[PET-OMat-S (machine-learned potential)] TaZrSc2N4 in P2/m, No. 10, +2.25% strain applied along the [001] axis: volume = 12 A^3/atom
[MACE-MPA-0 (machine-learned potential)] Be2Cd3Se4Te in Imm2: compression modulus = 52 GPa
[r2SCAN] ordered Hf0.25Ti0.75Se2 in C2/m, No. 12, ε_biax = +1.5% in the (001) plane, all other strains zero: calculated band gap = 0.0 eV
[LDA] InCoFeHf in F-43m, No. 216: enthalpy of formation = -0.3 eV per atom
[MACE-MPA-0 (machine-learned potential)] Cd4SrGe3 in P4/mmm, No. 123: min. optical phonon freq. at Γ (imag. as negative) = 25.65 1/cm
[HSE06] CdPbSe2 in Pmc21, No. 26: strong optical absorption onset E_onset at 10 μm⁻¹ = 2.966 eV, R(589 nm) = 22.44 %, refractive index at a wavelength of 589 nm = 2.800, optical constant k at λ = 589 nm = 0.000, refractive index at a wavelength of 193 nm = 1.647, optical constant k at λ = 193 nm = 1.674
[vdW-DF-cx] ZnPd2In in Fm-3m: volume = 16 A^3/atom
[HSE03] L21 SnCuNi2, +2% strain applied along the [110] axis: volume = 13 A^3/atom [measured: unstrained SnCuNi2 (Fm-3m): volume = 13.05 Å³/atom (diffraction)]
[rVV10] HfSn3SSe7 in Cm, No. 8: enthalpy of formation = -0.6 eV per atom
[SCAN] AgPt2Mg4 in R-3m, No. 166, biaxial ε∥ = -0.8%, (0001) plane: electronic DOS in a window of about ±0.2 eV centered on the Fermi energy = 0.345 states/eV per atom
[HISS] higher manganese silicide Mn4Si7, +0.8% strain applied along the [001] axis (remark: doubtful): hole eff. mass (directional harmonic avg.) = 1.074 mₑ
[WC] Ba4Ni in Pm-3m: electronic DOS in a window of about ±0.2 eV centered on the Fermi energy = 0.837 states/eV per atom
[r2SCAN+rVV10] Ni12AlP3 in P4/mmm, at 12 GPa: volume = 10 A^3/atom
[MS2] BiPbCa2O6 in R3, No. 146 (remark: doubtful: it includes the strain energy of another functional's geometry): enthalpy of formation = -2.0 eV per atom
[PBEsol0+SOC] LaAsO3 in R3m, No. 160: calculated band gap = 6.0 eV
[r2SCAN] Lu5HfN6 in C2/m, on the lattice of Sc5HfN6: electronic DOS in a window of about ±0.4 eV centered on the Fermi energy = 0.100 states/eV per atom